First-principles data

formula	symmetry	case	functional	remark	calculated band gap [eV]	expt.
Ti3W3C2N4	P3m1, no. 156	constrained to the Ti3Cr3C2N4 lattice	LDA	-	0.00	-
Zn6SeTe5	P3m1, no. 156	uniaxial strain ∥ [1-100]: +2%	HSE06@PBE	-	1.46	-
LuBi2O4Cl	P4/mmm	-1.5% biaxial strain in the (001) plane, other dimensions held	HSE06@PBE	-	2.65	-
ordered Si0.5Ge0.5	P3m1, no. 156	+1.6% biaxial (0001) strain at constant perpendicular cell length	GFN1-xTB (tight binding)	-	0.28	Si0.5Ge0.5 (alloy, amorphous): optical gap = 1.43 eV (film, hydrogenated a-Si,Ge:H, about 50 at.% Ge, magnetron sputtered, Tauc plot)
ordered Zr0.5Ti0.5O2	Cmmm, no. 65	(001)-plane biaxial strain: -1%	r2SCAN	-	2.47	unstrained Zr0.5Ti0.5O2 (alloy, Pbcn): band gap = 3.65 eV (diffuse reflectance at room temperature)
MgPbF6	P4/mmm, no. 123	at p = 4.5 GPa	PW91	-	0.00	-
TaSbS5	I4mm	-	LDA	-	0.00	-
HfZr4O10	I4/m	+1% biaxial strain in the (100) plane	LDA (VWN)	-	3.10	-
scheelite-type YVO4	I41/a	-	r2SCAN	-	3.12	YVO4 (I41/amd): band gap = 3.8 eV
PtNiCuAl3	P3m1	on the lattice of CoNiCuAl3	AM05	-	0.00	-
InCo	Pm-3m, no. 221	-	PW91	-	0.00	-
GeSi2N4	Pm, no. 6	-	PBEsol	-	3.63	-
WNbAl10	P312, no. 149	uniaxial strain ∥ [0001]: -2%	rev-vdW-DF2	-	0.00	-
TaO2F	P4/mmm	+1.5% uniaxial strain along [110]	RPBE	-	1.59	unstrained TaO2F (Pm-3m): optical gap = 4.1 eV (powder, diffuse reflectance)
ZnIn2Se4	Aem2	-	HSE06@PBE	-	1.76	ZnIn2Se4 (phase not stated): band gap = 1.82 eV (single crystal, photoelectric measurements)
Cs2ClBr	P4/mmm	-1.5% biaxial strain in the (001) plane	PBEsol	-	4.80	-
ordered AlP0.75As0.25	Amm2, no. 38	-	GW (G₀W₀@PBE)	doubtful: the step to a band edge, which was taken from another method's bands, may not hold here	2.07	-
AlBAs2	I212121	-1% uniaxial strain along [001]	HSE06@PBE	-	1.45	-
ordered CdSn0.5Si0.5N2	Pc, no. 7	[010], [001] shear strain component = +3%	HSE06@PBE	-	1.59	-
ordered W0.5Mo0.5Se1.75Te0.25	Pm, no. 6	(100)-plane biaxial strain: +1.5%	rev-vdW-DF2	-	0.76	-
ordered AlAs0.5P0.5	R3m, no. 160	(11-20)-plane biaxial strain: +1.5%	PBE0	-	2.55	-
1T-HfS2	P-3m1, no. 164	[1-100], [11-20] shear strain component = +3.38%	r2SCAN	-	1.11	unstrained HfS2 (P-3m1): band gap = 1.9 eV
Cs2HfCl3I3	R3m	-	PBEsol0	-	4.19	-
ZnSiTe3	-	2D form	r2SCAN	-	0.00	-
N2PCl	P3m1, no. 156	-	LDA	-	0.00	-
Sr2ScBiO6	P4/mmm, no. 123	-	HSE06	-	0.89	-
LiHF2	R-3m	-	r2SCAN	-	9.06	-
ordered In0.5GaAl0.5Se3	R3, no. 146	+2.4% biaxial (0001) strain at constant perpendicular cell length	PBEsol	-	0.00	-
CuO	P63/mmc, no. 194	(0001)-plane biaxial strain: +3%	PBE+D3(BJ)	-	0.00	-
TaW3S8	Pmm2, no. 25	+2% biaxial (010) strain at constant perpendicular cell length	PBE+D3(BJ)	-	0.00	-
ordered MoS0.5Se1.5	P3m1, no. 156	+2% biaxial (0001) strain at constant perpendicular cell length	HSE06@PBE	-	0.98	-
ordered Ge0.25Si0.75O2	C2, no. 5	(001)-plane biaxial strain: +1%	HSE06@PBE	-	6.55	-